Simulation summary

Compound & Space group & Case & observed & Functional & Remark & Result \\
\hline
MoTa$_3$W$_4$ & #25 & - & - & HSEsol & - & computed electronic band gap 0.00 eV \\
GaGe$_2$SrZn & #119 & - & - & PET-MAD-S 1.6 (machine-learned potential) & doubtful: it relaxed to a cell whose proportions differ from the given one's by over 8% & enthalpy of formation -0.37 eV/atom \\
RbNa4CuO2Se & P4/mmm & - & - & DFT-r2SCAN & - & conduction-band effective mass 0.67 m0 \\
CuAlTe2 & I-42d & at 1.5 GPa & - & DFT-PBEsol & without LO-TO splitting & ω$_{max}$(Γ) 326 1/cm \\
Ca$_2$CuP$_2$Pd & #187 & - & - & DFT-PBEsol & without LO-TO splitting & ω$_{max}$(Γ) 351 1/cm \\
sodium triniobate & #15 & - & - & DFT-r2SCAN & - & conduction-band effective mass 1.48 m0 \\
As$_6$Ba$_2$Ca$_3$Sr & #155 & - & - & DFT-PBEsol & - & bulk modulus B 44 GPa \\
Ti2Cd & P63/mmc & - & Ti2Cd (I4/mmm): volume 18.36 Å³/atom (diffraction) & DFT-PBEsol & - & volume per atom 17.8 A^3/atom \\
AgGaZr$_2$ & #123 & - & - & r2SCAN+SOC & - & density of states N(E) averaged over approximately E$_F$ ± 0.2 eV 0.818 states/eV per atom; average Fermi velocity 3.856 10⁵ m/s \\
InNiSn & #46 & - & - & DFT-PBEsol & - & density of states N(E) averaged over approximately E$_F$ ± 0.4 eV 0.430 states/eV per atom; maximum zone-centre phonon frequency ω$_{max}$ of the modelled cell 207.7 1/cm \\
silver thioaluminate & #156 & - & AgAlS2 (I-42d): band gap 3.19 eV (the energy of the direct band-edge exciton, at 300 K, by thermoreflectance spectroscopy, on a single crystal) & HSE03 & - & computed electronic band gap 2.63 eV \\
Be5Cu & F-43m & - & - & OFR2 & - & enthalpy of formation -0.06 eV/atom \\